[PBE] zirconium disulfide (ZrS2), isolated sheet, -1% equibiaxial in-plane strain: ionisation energy = 6.39 eV
[optB88-vdW] Ga2NSb (space group P-4m2) (remark: without LO-TO splitting): highest Γ-point phonon frequency = 398 cm-1
[vdW-DF2] WMoO6 (space group Pmma), Pmma site ordering, fraction of unlike pairs = 33% (remark: doubtful): mean density of states in a window of roughly ±0.4 eV centred on E_F = 0.061 states/eV per atom
[PBE] SrCaF4 (space group R-3m), -1.5% (0001) biaxial strain: minimum optical phonon frequency ω_min at the Γ point (imaginary modes negative) = 116.2 cm-1
[r²SCAN] cadmium telluride (CdTe): electron effective mass m* = 0.09 mₑ; vs lab value: electron mass = 0.095 m_e
[r²SCAN] tungsten trisulfide (WS3) (space group P4/ncc) (remark: doubtful: it includes the strain energy of another functional's geometry): structural energy difference relative to the P4/nmm form = -258.1 meV/atom
[PBE] L12 AgPt3: theoretical density = 18.03 g/cm3, average nearest-neighbor distance = 2.826 Å, unit-cell parameter a = 3.997 Å, mean bond length between the Pt site and its 12 nearest neighbours = 2.826 Å; vs lab value: a = 3.89 Å (L1_2)
[PBEsol] GaAlS3 (space group Cm): d_avg (S site to first-shell neighbours) = 2.374 Å
[PET-OMAD-S (machine-learned potential)] Ta3Mo4 (space group C2/m): volume per atom = 16.2 Å³/atom
[r²SCAN] calcite LuBO3 (space group R-3c): calculated band gap = 5.72 eV
[HSEsol] α-sodium hydroxide (space group Cmcm), -1% strain applied along the [100] axis: calculated lowest direct bandgap = 4.436 eV
[MACE-MPA-0 (machine-learned potential)] LaYGa2O6 (space group P4/mmm): formation energy = -2.68 eV per atom
[PBEsol] ZrSi2O6 (space group C222) (remark: doubtful): hole effective mass (harmonic mean over directions) = 1.944 mₑ
[PBEsol] PtCo3Ge2Si2 (space group Pm), 12 GPa (remark: doubtful: the average over energy may be far from the value at the Fermi level itself, and can even change the other way): mean density of states in a window of roughly ±0.2 eV centred on E_F = 0.354 states/eV per atom
[PBE] Ba2PtAuAs2 (space group P-6m2), +0.75% (11-20) biaxial strain: unit-cell parameter a = 4.478 Å, length of lattice vector c = 9.587 Å, theoretical density = 8.198 g/cm3, average nearest-neighbor distance = 2.863 Å, shortest bond length from Pt to its first coordination sphere = 2.572 Å, longest Pt–X distance (X = first-shell neighbor) = 2.587 Å
[PET-MAD-S 1.6 (machine-learned potential)] La2Au2GePb (space group P3m1): bulk modulus B_0 = 67 GPa
[PBEsol] K2MgHfO4 (space group C2/m), +2% uniaxial strain along [001]: volume per atom = 13.5 Å³/atom
[MACE-MPA-0+D3(BJ) (machine-learned potential)] Al2Ga6Te3Se3S2 (space group Pm), at 4.5 GPa: volume per atom = 22.9 Å³/atom
[PBEsol] TiSiO4 (space group C2): theoretical density = 2.070 g/cm3, average nearest-neighbor distance = 1.694 Å, unit-cell parameter a = 9.169 Å, unit cell dimension b = 5.295 Å, length of lattice vector c = 9.250 Å, interaxial angle β in the conventional cell = 90.47 °
[rev-vdW-DF2] PbSiCSn (space group Pmm2): mean density of states in a window of roughly ±0.2 eV centred on E_F = 0.297 states/eV per atom
[MACE-MPA-0+D3(BJ) (machine-learned potential)] AlBiO3 (space group R-3), +2.4% biaxial strain in the (0001) plane: minimum optical phonon frequency ω_min at the Γ point (imaginary modes negative) = 107.6 cm-1
[PBE+D3] InAlP2 (space group P3m1), +1% biaxial strain in the (0001) plane, other dimensions held: strain energy E_s = 2.441 meV/atom, avg. in-plane stress (+ = tension) = 1.673 GPa
[PBEsol] Ti2Ta3Nb3C4 (space group P3m1), -1% uniaxial strain along [0001]: mean density of states in a window of roughly ±0.4 eV centred on E_F = 0.579 states/eV per atom, strain energy E_s = 1.519 meV/atom, stress along the uniaxial loading direction (positive for tension) = -3.854 GPa
[PET-MAD-S 1.6 (machine-learned potential)] LiBiH6 (space group R-3): elastic stiffness coefficient c44 = 16.64 GPa, Poisson's ratio (Hill) = -0.057, polycrystalline longitudinal sound velocity = 2.303 km/s, transverse wave speed c_T in a polycrystalline solid = 1.672 km/s, elastic Debye temperature θ_D = 240.3 K
[optB86b-vdW] ZrSe3, sheet, +0.8% biaxial strain in its plane: ionisation energy = 5.48 eV
[PBE] magnesium oxide (MgO), +1.5% strain applied along the [110] axis: electron effective mass m* = 0.34 mₑ
[SevenNet-0 (machine-learned potential)] FeCo2Ga (space group Cmmm), +2% biaxial strain in the (001) plane: volume per atom = 11.8 Å³/atom; vs lab value: unstrained FeCo2Ga (Fm-3m): volume = 11.80 Å³/atom (diffraction)
[LDA] Pd2AuIn (space group Fm-3m), at 5 GPa: mean density of states in a window of roughly ±0.2 eV centred on E_F = 0.364 states/eV per atom, avg. Fermi velocity v_F = 9.321 10⁵ m/s
[PBE] Ga2Al2N3As (space group P3m1): volume per atom = 13.5 Å³/atom
[LDA (VWN)] Mo2Re (space group Fmmm), -2% (001) biaxial strain: mean density of states in a window of roughly ±0.2 eV centred on E_F = 0.869 states/eV per atom, avg. Fermi velocity v_F = 6.671 10⁵ m/s
[rev-vdW-DF2] iron selenide (FeSe) (space group Cmme), +3% strain applied along the [010] axis: volume per atom = 18.7 Å³/atom; vs lab value: unstrained FeSe (P4/nmm): volume = 19.68 Å³/atom (293 K, diffraction)
[r²SCAN] NaInTe2 (space group I4/mcm): minimum optical phonon frequency ω_min at the Γ point (imaginary modes negative) = 34.68 cm-1